Computed values

rhombohedral LaAlO3, +3% [0001] uniaxial strain, lateral dimensions fixed by PBEsol (remark: without LO-TO splitting) => highest-frequency Γ mode without LO–TO splitting 724 cm⁻¹
NbAs in I4_1md, No. 109, under uniaxial strain of +3.6% in the [001] direction by PBE (remark: doubtful: the k-mesh, or the interpolation on it, may be too coarse; without LO-TO splitting) => highest-frequency Γ mode without LO–TO splitting 261 cm⁻¹ [experiment: NbAs (I41md): highest zone-centre phonon = 268 cm⁻¹ (at room temperature, by Raman spectroscopy, on a single crystal)]